DFT results

r²SCAN predicts that Bi7MnGa16S32 in I4 has a shear modulus of 20 GPa and a Young's modulus of 47 GPa.
r²SCAN gives cubic Sr2HoNbO6 in Fm-3m an electronic permittivity by r2SCAN of 4.21.
r2SCAN0 predicts that monoclinic HfO2 has a calculated least direct gap of 6.94 eV, a density of 10.21 g/cm³ and an energy above competing phases of -405 meV/atom. Experimentally, HfO2 (P21/c) has a smallest direct gap of 5.61 eV (monoclinic, powder, 300 K, diffuse reflectance) and a density of 10.108 g/cm³ (monoclinic, baddeleyite type, 298 K, X-ray density).
r2SCAN+rVV10 gives a neutral O vacancy defect in rhombohedral Ca3TeO6 in R-3 (O-rich regime) a formation energy of 4.13 eV.
the study of a defect (r2SCAN, against HSE06's band edges) predicts that interstitial H in orthorhombic MgB7 in Imma has a defect's formation energy in mid-gap, under the growth that favours it of 0.95 eV.
r²SCAN predicts that rhombohedral Zn4TeSe3 in R3m has a bulk modulus of 60 GPa.
r2SCAN+rVV10 gives trigonal Mg5O4(OH)2 in P-3m1 a density of 3.21 g/cm³, an energy above competing phases of 17 meV/atom and a cohesive energy of 4.95 eV/atom.
a learned potential (on structures that it relaxed and DFT didn't) gives LiNbO3-type FeTiO3 (ion: Cu, by: interstitial, directions: 1) a migration barrier for interstitial Cu along the easiest path, by a learned potential of 1.067 eV.
the study of doping limits (r2SCAN, against HSE06's band edges) gives orthorhombic ZnInGaO4 in Cmcm a n-type doping limit below the conduction-band bottom of -0.74 eV.
r²SCAN predicts that cubic Ba6ZrO8 in Fm-3m has a net magnetic moment of 0.00 μB per atom.
r2SCAN+U predicts that monoclinic NiV2O6 in C2/m has a bulk modulus of 64 GPa.
r²SCAN predicts that monoclinic Sc5HfN6(131) in C2/m has a surface energy of 1.46 J/m².
r²SCAN predicts that the (331) surface of Heusler Pd2ZrAl in Fm-3m has a surface energy of 1.67 J/m².
r2SCAN+rVV10 gives orthorhombic Rb4AuI3 in Cmmm a density of 4.09 g/cm³, an energy above competing phases of 35 meV/atom and a cohesive energy of 2.75 eV/atom.
r²SCAN gives orthorhombic VCr2B4 in Immm a bulk modulus of 226 GPa.
r2SCAN+rVV10 gives TiAsH in P-6m2 a net magnetic moment of 0.00 μB per atom.
r2SCAN+U predicts that rhombohedral Sr16MgCo7Nb8O48 in R-3 has a formation energy of -2.84 eV per atom.
r2SCAN+rVV10 gives orthorhombic ZrTiPd(311) in Amm2 a surface energy of 2.06 J/m².
r²SCAN gives the (001) surface of La3PtSn3 in C2/m a surface energy of 0.78 J/m².
r²SCAN predicts that orthorhombic UGe2 in Cmmm has a net magnetic moment of 0.00 μB per atom. In the lab, it shows a saturation moment per atom of 0.467 μB.
r²SCAN predicts that monoclinic Na3GaS3 in P21/c has a density of 2.49 g/cm³, an energy above competing phases of -2 meV/atom and a cohesive energy of 3.36 eV/atom.
r2SCAN+rVV10 predicts that tetragonal NaInSe2 in I-42d has a shear modulus of 6 GPa and a Young's modulus of 18 GPa.
HSE06 gives MgNb2O6 in Pbcn a static dielectric constant of 21.7. When MgNb2O6 (Pbcn) is measured, the static permittivity is 21.4 (ceramic, microwave frequency).
LDA gives V5B6 in Cmmm (compare: mixture) a volume in LDA of 8.33 Å³ per atom and a formation energy in LDA of -0.890 eV per atom.